Simulation summary

r2SCAN meta-GGA gives zinc-blende cadmium(II) selenide a bulk modulus of 52 GPa. Experimentally, CdSe (P63mc) has a bulk modulus of 53.2 GPa (ultrasonics).
the Bethe-Salpeter equation for an X-ray absorption spectrum (on r2SCAN's bands) gives ramsdellite TiO2 in Pnma (remark: at one of O's 2 sites) a cross-section at the first peak of the O K edge by the Bethe-Salpeter equation of 2.17 Mb.
r2SCAN meta-GGA predicts that orthorhombic Ag5Ca2(120) surface in Ibam, no. 72 has a work function of 3.35 eV.
DD-r2SCANH with spin-orbit coupling gives AgInSnS4 in Imma a computed band gap of 1.64 eV.
Boltzmann equation in r2SCAN predicts that tetragonal In2Ir4EuGe4 in I-42m, no. 121 has a share of the lattice thermal conductivity that is tunnelling between modes at 300 K by the Boltzmann equation in r2SCAN of 5.00 % and a mean width of the phonons, as a share of their frequency, in r2SCAN at 300 K of 1.8 %.
r2SCAN meta-GGA predicts that TiVAl2 in P4/mmm has a largest atomic moment of 1.62 μB, a magnetisation of 0.00 T, a size of the spin polarisation at Fermi level of 0.00 % and a lead of parallel spins over the best other order of -98 meV per magnetic atom.
r2SCAN+U gives tetragonal CuBa2Si2O7 in P-42_1m, no. 113 a shear modulus of 43 GPa and a Young's modulus of 112 GPa.
r2SCAN meta-GGA gives rhombohedral calcium selenite in R-3, no. 148 a lattice thermal conductivity in its best direction at 300 K by the Boltzmann equation in r2SCAN of 2.14 W/(m K).
r2SCAN meta-GGA predicts that ScNbGe in I4/mmm has an energy of formation of -0.71 eV per atom.
r2SCAN+rVV10 gives tetragonal Ba3O2 in I4_1md, no. 109 a net moment of 0.00 μB per atom.
phonons at Γ and the response to a field (r2SCAN) predicts that tetragonal SnMgCu2Te4 in I-42m, no. 121 has a static permittivity, as AMSET was given it of 13.8 and a polar phonon's effective energy of 24 meV.
a learned potential, Reuss's bound at 300 K, on a structure that the potential relaxed and DFT didn't predicts that rhombohedral Co6Fe in R-3, no. 148 has a Reuss bulk modulus at 300 K by a learned potential of 192.7 GPa.
r2SCAN meta-GGA predicts that La4ZrN5 in I4 has a density of 6.91 g/cm³, an energy above competing phases of 19 meV/atom, a cohesive energy of 6.14 eV/atom and a states at Fermi level of 0.21 per eV per atom.
r2SCAN meta-GGA predicts that orthorhombic Zn2RaO3(110) surface in Immm, no. 71 has a surface energy of 0.76 J/m².
r2SCAN meta-GGA gives the (103) surface of UNi2Si2 in I4/mmm a work function of 3.94 eV.
HSE06 hybrid DFT predicts that Cd4ZnTe5 in R3m has a computed least direct gap of 1.57 eV and a computed band gap with spin-orbit coupling of 1.27 eV. In the lab, Cd0.8Zn0.2Te (alloy, F-43m) shows an optical gap of 1.57 eV (300 K, transmission cut-on energy, optical transmission). In the lab, Cd4ZnTe5 (alloy, F-43m) shows a band gap of 1.57 eV (300 K, optical transmission cut-on).